Computed values

At the r²SCAN+D3(BJ)-ATM level, the (100) facet of Zr2PdH2 (I4/mmm) (9.5 Å film) shows a DOS within ~0.2 eV of EF of 0.674 states/eV per atom.
At the PBEsol level, the (11-20) facet of SrYZn2Ga2 (P-3m1) (6.7 Å film) shows a DOS within ~0.2 eV of EF of 0.853 states/eV per atom.
According to PBEsol, the (11-20) facet of TiMo2RuN4 (P-3m1) (5.7 Å film) has a DOS within ~0.2 eV of EF of 0.630 states/eV per atom.
According to BEEF-vdW, CaYRhGa (Amm2) has a DOS within ~0.2 eV of EF of 0.697 states/eV per atom and an avg. Fermi velocity vF of 3.583 10⁵ m/s.
At the r2SCAN level, the (100) facet of Co3PtNi2 (C2/m) (11.4 Å film) shows a DOS within ~0.2 eV of EF of 0.967 states/eV per atom, a spin polarisation of the electronic states near the Fermi level of -69.48 % and a maximum spin magnetic moment on a single atom of 2.119 μB.
At the r2SCAN level, the (11-20) facet of Mo2AlC (R3m) (4.5 Å film) shows a DOS within ~0.2 eV of EF of 0.650 states/eV per atom.
According to HSE03, the (10-10) facet of Be2Ru (P63/mmc) (11.2 Å film) has a DOS within ~0.2 eV of EF of 0.542 states/eV per atom.
At the r2SCAN level, a (110) slab of YAuAgIn (about 10 Å thick) shows a DOS within ~0.2 eV of EF of 0.508 states/eV per atom.
At the BEEF-vdW level, the (001) facet of V6W5Mo (Immm) (12.9 Å film) shows a DOS within ~0.2 eV of EF of 0.921 states/eV per atom.
At the r2SCAN level, the (110) facet of Mg3Au2Zn (P4/mmm) (11.7 Å film) shows a DOS within ~0.2 eV of EF of 0.309 states/eV per atom.
According to optB88-vdW, Pd2AuSn4 (R-3m) has a DOS within ~0.2 eV of EF of 0.348 states/eV per atom.
According to LDA, UCu2Si2 (I4/mmm) has a DOS within ~0.2 eV of EF of 1.470 states/eV per atom, a spin polarisation of the electronic states near the Fermi level of 70.96 % and a maximum spin magnetic moment on a single atom of 1.824 μB. Experiment gives it an ordered moment of 2 μB (for U, neutron powder diffraction).
At the r2SCAN level, the (100) surface of ScHfSn (P4/nmm) (12.5 Å film) shows a DOS within ~0.2 eV of EF of 0.882 states/eV per atom.
At the HSE12s level, Y2RhZn6 (P-3m1) shows a DOS within ~0.2 eV of EF of 0.525 states/eV per atom.
According to r2SCAN, HfTi2MoN4 (P-3m1) has a DOS within ~0.2 eV of EF of 0.421 states/eV per atom.
At the BLYP level, a (11-20) slab of SrAgCu (about 11 Å thick, with Pd for the outermost Ag) (remark: doubtful) shows a DOS within ~0.2 eV of EF of 0.340 states/eV per atom.